Calculations on Ti3TaAl2C2 in P3m1, no. 156 with HSE yield a volume per atom of 13.8 A^3/atom.

With r2SCAN+rVV10, we obtain for Sc2ZrO in Cmmm, no. 65 a volume per atom of 17.4 A^3/atom.

With CHGNet 0.3.0 (machine-learned potential), we obtain for BaSrCa2O2Te2 in P3m1, no. 156 (+2.4% biaxial strain in the (0001) plane) a volume per atom of 30.5 A^3/atom.

With LAK, we obtain for LaPdSi in P-6m2 (-2.4% uniaxial strain along [1-100]) a volume per atom of 23.3 A^3/atom.

With r2SCAN-L, we obtain for Cu2NiIn in P4/mmm, no. 123 a volume per atom of 13.7 A^3/atom.

With r²SCAN, we obtain for Mg3AuZn2 in P4/mmm, no. 123 a volume per atom of 17.4 A^3/atom.

Calculations on SrPbSn2O6 in R3, no. 146 (+0.8% uniaxial strain along [0001]) with GGA-PBEsol yield a volume per atom of 15.0 A^3/atom.

With GGA-PBEsol, we obtain for Mg4Cu3AgAl4 in P2/m, no. 10 a volume per atom of 16.1 A^3/atom.

With GGA-PBEsol, we obtain for C15 CaRh2 a volume per atom of 17.2 A^3/atom.

With LDA, we obtain for PbCdSSe in P63mc a volume per atom of 30.3 A^3/atom.

With GGA-PBEsol, we obtain for KRhSe2 in P-3m1, no. 164 a volume per atom of 22.6 A^3/atom.

Calculations on Gd3InO in P-4m2, no. 115 with HSE yield a volume per atom of 22.7 A^3/atom.

With r²SCAN, we obtain for Ir3Ga2Al in P4/mmm, no. 123 a volume per atom of 13.7 A^3/atom.

With GGA-PBEsol, we obtain for In2Al2AsSb3 in R3m, no. 160 a volume per atom of 30.1 A^3/atom.

With BLYP, we obtain for VTaCB in P-6m2, no. 187 a volume per atom of 13.1 A^3/atom.

With PET-MAD-S 1.6 (machine-learned potential), we obtain for CoIrGe2 in Pmn21 (-1% uniaxial strain along [010]) a volume per atom of 14.4 A^3/atom.

With r²SCAN, we obtain for PdCoSi2 in P21 a volume per atom of 12.2 A^3/atom.

With CHGNet 0.3.0 (machine-learned potential), we obtain for Cr2Mn in Cmcm, no. 63 a volume per atom of 11.4 A^3/atom.

With HSE03, we obtain for Ta3W2Nb in P4/mmm a volume per atom of 17.2 A^3/atom.

Calculations on Ta2CuPdAl2 in C2/m, no. 12 with AM05 yield a volume per atom of 14.7 A^3/atom.

With GGA-PBEsol, we obtain for InAl3AsSb3 in R3m, no. 160 a volume per atom of 28.9 A^3/atom.

With SOGGA, we obtain for FeNi4 in Immm, no. 71 a volume per atom of 10.5 A^3/atom.

Calculations on HgP2 in P6_3/mmc, no. 194 with LDA (remark: doubtful: it relaxed to a cell whose proportions differ from the given one's by over 8%) yield a volume per atom of 20.1 A^3/atom.

Calculations on W6SiAs in Pm-3 with r²SCAN yield a volume per atom of 15.1 A^3/atom.

With PET-OMAD-S (machine-learned potential), we obtain for GaAlS2Se in Cm, no. 8 (+2.4% uniaxial strain along [010]) a volume per atom of 22.7 A^3/atom.

Calculations on Ga2B4As3Sb3 in P3m1 (+1% biaxial strain in the (0001) plane) with GGA-PBEsol yield a volume per atom of 18.9 A^3/atom.

Calculations on Si3C in R3m, no. 160 with r²SCAN (remark: doubtful: the k-mesh, or the interpolation on it, may be too coarse) yield a volume per atom of 14.7 A^3/atom.

With GGA-PBEsol, we obtain for CaPtCu2 in R3m a volume per atom of 18.6 A^3/atom.

Calculations on HfAuCuIn in F-43m, no. 216 with MS1 yield a volume per atom of 17.4 A^3/atom.

Calculations on AlB2-type ZrB2 (+1% biaxial strain in the (10-10) plane) with GGA-PBEsol yield a volume per atom of 10.2 A^3/atom. In experiments on unstrained ZrB2 (P6/mmm), the volume is 10.18 Å³/atom (diffraction).

Calculations on Ga4BAs5 in I-4m2 with PET-OMat-S+D3(BJ) (machine-learned potential) yield a volume per atom of 20.9 A^3/atom.

With r²SCAN, we obtain for KInSe in Cmcm, no. 63 a volume per atom of 31.6 A^3/atom.